We ran EAM (force field) on a (001) slab of Ni$_3$Fe$_2$ [Immm, #71] (19.0 Å thick) and found that its surface energy γ is 1.96 J/m^2.
When La on the Zr site in ZrSiC$_2$ [P6$_3$mc, #186] (on 1 of 8 sublattice sites) is calculated with GGA-PBEsol, the ΔE$_{sub}$ is 2.72 eV.
We ran HSEsol on an ultrathin sheet of epsilon-molybdenum(VI) oxide (1-layer slab) and found that its theoretical energy band gap is 2.87 eV. Experiment gives bulk MoO3 (orthorhombic alpha-MoO3, Pnma) a band gap of 3.2 eV.
When a (11$\bar{2}$0) slab of ScRbO$_2$ [R$\bar{3}$m, #166] (9.6 Å thick) is calculated with LDA, the nearest-neighbor distance averaged over all atoms is 2.189 Å, the film thickness measured between the outermost atomic centers is 8.978 Å and the separation of the closest pair of atoms is 1.948 Å.
We ran GGA-PBE on the (11-20) surface of CdS [P63/mmc] (7.6 Å film) and found that its nearest-neighbor distance averaged over all atoms is 2.642 Å, its film thickness measured between the outermost atomic centers is 7.037 Å and its separation of the closest pair of atoms is 2.640 Å.
We ran GGA-PBE on a (110) slab of ordered Ta$_{0.5}$Nb$_{0.5}$C [P4/mmm, #123] (4.4 Å thick) and found that its theoretical energy band gap is 0.00 eV.
When Si$_2$CGe [R3m, #160] is calculated with MACE-MPA-0 (machine-learned potential), the atomic volume is 14.8 Å3/atom.
We ran PBE+rVV10L on the (110) surface of TiSnS4 [Imma] (5.1 Å film) and found that its E$_{vac}$ − E$_{CBM}$ is 5.19 eV.
We ran GGA-PBE on LaY5Nb2O14 [C2/m] (remark: doubtful) and found that its m$_e$* is 1.81 m₀.
We ran GGA-PBE on ordered Zr$_{1.5}$Ti$_{1.5}$VC$_2$N$_2$ [P2/m, #10] and found that its average distance between Ti and its 6 nearest neighbours is 2.214 Å and its average distance between Zr and its 6 nearest neighbours is 2.234 Å.
When a neutral Ga vacancy (site 3 of 3) in InGa3P4 [R3m] (32-atom cell, from the pure elements) is calculated with GGA-PBEsol, the formation energy E$_f$ is 4.15 eV.
We ran SevenNet-l3i5 (machine-learned potential) on GaScO$_3$ [R32, #155] and found that its bulk modulus K is 181 GPa.
We ran GGA-PBE on ordered ScAl$_{0.5}$Ga$_{0.5}$O$_3$ [R3, #146] and found that its atomic volume is 10.6 Å3/atom.
When Co$_3$MgO$_4$ [C2/m, #12] is calculated with GGA-PBEsol (remark: not the ground state), the separation of the closest pair of atoms is 2.006 Å.
When the neutral O vacancy (next to 2 Al) in NbAlPb$_2$O$_6$ [P4/mmm, #123] (relative to the pure elements, supercell of 30 atoms) is calculated with GGA-PBE, the formation energy E$_f$ is 4.65 eV.
We ran GGA-PBE on Hf on the Zr site in Co$_2$Zr [Fd$\bar{3}$m, #227] (25% Hf-doped) and found that its density of states within about 0.4 eV of the Fermi energy is 1.247 states/eV per atom.